{"compound": "rhombohedral InGa₂AlO₆", "space_group": "R3, no. 146", "system": "-3% uniaxial strain along [0001]", "method": "MACE-MPA-0 (machine-learned potential)", "volume [Å³ per atom]": 10}
{"compound": "orthorhombic Pb₅C₃Ge₂", "space_group": "Imm2, no. 44", "method": "r2SCAN meta-GGA", "volume [Å³ per atom]": 24}
{"compound": "PdCoSi2", "space_group": "P21/m", "method": "DFT (PBE)", "volume [Å³ per atom]": 13}
{"compound": "trigonal Sc₂InN₃", "space_group": "P3̄m1, no. 164", "method": "MACE-MPA-0 (machine-learned potential)", "volume [Å³ per atom]": 12}
{"compound": "trigonal PbTi₂SiO₈", "space_group": "P3m1, no. 156", "system": "at 4 GPa", "method": "DFT (PBEsol)", "volume [Å³ per atom]": 23}
{"compound": "rhombohedral CSi₇", "space_group": "R3, no. 146", "system": "-0.8% biaxial strain in the (0001) plane", "method": "PET-MAD-S 1.6 (machine-learned potential)", "volume [Å³ per atom]": 16}
{"compound": "Li6PAs", "space_group": "P-6m2", "system": "+3% biaxial strain in the (10-10) plane", "method": "DFT (PBE)", "volume [Å³ per atom]": 16}
{"compound": "monoclinic ordered Ga₀.₈₇₅In₀.₁₂₅As", "space_group": "Pm, no. 6", "method": "MACE-MPA-0 (machine-learned potential)", "volume [Å³ per atom]": 24}
{"compound": "TeBr2", "space_group": "P42/mnm", "method": "DFT-LDA", "volume [Å³ per atom]": 37}
{"compound": "cubic TiPdZn₂", "space_group": "Fm3̄m, no. 225", "system": "+0.8% uniaxial strain along [110]", "method": "PET-MAD-S 1.6 (machine-learned potential)", "volume [Å³ per atom]": 14}
{"compound": "Sr2Mn2O5", "space_group": "P4/mmm", "system": "spins alternating (100) planes", "method": "DFT (PBEsol)", "volume [Å³ per atom]": 12, "measured": "Sr2Mn2O5 (Pbam): volume 12.58 Å³/atom (diffraction)"}
{"compound": "orthorhombic ordered Ti₀.₇₅Hf₀.₂₅Si", "space_group": "Pmmm, no. 47", "method": "PET-OMAD-S (machine-learned potential)", "volume [Å³ per atom]": 15}
{"compound": "cubic Ni₃Pd", "space_group": "Fm3̄m, no. 225", "method": "MEAM (force field)", "volume [Å³ per atom]": 12}
{"compound": "CsLiZnF4", "space_group": "P4/mmm", "system": "at 6 GPa", "method": "DFT (PBE)", "volume [Å³ per atom]": 15}
{"compound": "CsInS2", "space_group": "I-42d", "method": "DFT (PBEsol)", "volume [Å³ per atom]": 31}
{"compound": "hexagonal Laves phase HfFe₂", "system": "+1.5% uniaxial strain along [0001]", "method": "PET-OMat-S (machine-learned potential)", "volume [Å³ per atom]": 14}
{"compound": "monoclinic In₂GaYN₄", "space_group": "Pm, no. 6", "method": "r2SCAN meta-GGA", "volume [Å³ per atom]": 15}
{"compound": "fluorite cerium(IV) oxide", "system": "-1% biaxial strain in the (001) plane", "method": "PBE+D3", "volume [Å³ per atom]": 13, "measured": "unstrained CeO2 (Fm-3m): volume 13.18 Å³/atom (298 K, diffraction)"}
{"compound": "rhombohedral ZnGeTi₂O₆", "space_group": "R3, no. 146", "system": "-1% biaxial strain in the (0001) plane", "method": "PET-MAD-S 1.6 (machine-learned potential)", "volume [Å³ per atom]": 11}
{"compound": "tetragonal Sr₂HfNbO₆", "space_group": "P4/mmm, no. 123", "system": "at 9 GPa", "method": "DFT (PBEsol)", "volume [Å³ per atom]": 13}
{"compound": "tetragonal ordered Cd₀.₅Zn₀.₅Cl₂", "space_group": "I4̄, no. 82", "method": "MACE-MPA-0 (machine-learned potential)", "remark": "doubtful: it relaxed to a cell whose proportions differ from the given one's by over 8%", "volume [Å³ per atom]": 33}
{"compound": "orthorhombic GeSi₄C", "space_group": "Imm2, no. 44", "system": "-1% uniaxial strain along [001]", "method": "DFT-LDA", "volume [Å³ per atom]": 17}
{"compound": "cubic KBi₂", "space_group": "Fd3̄m, no. 227", "system": "+3.6% biaxial strain in the (001) plane", "method": "r2SCAN meta-GGA", "remark": "doubtful: the k-mesh, or the interpolation on it, may be too coarse", "volume [Å³ per atom]": 37}
{"compound": "cubic cesium hexachlorobismuthate(III)", "space_group": "Fm3̄m, no. 225", "method": "DFT (PBEsol)", "volume [Å³ per atom]": 41, "measured": "Cs3BiCl6 (C2/c): volume 36.04 Å³/atom (diffraction)"}